Simulation summary

Compound	Symmetry	measured	Method	Result
Sn5Si3	Cm	-	r²SCAN	E_f 0.14 eV per atom
rock-salt SrO	Fm-3m	volume = 17.19 Å³/atom (298 K, diffraction)	MACE-MPA-0 (machine-learned potential)	V/N 17.6 Å³ per atom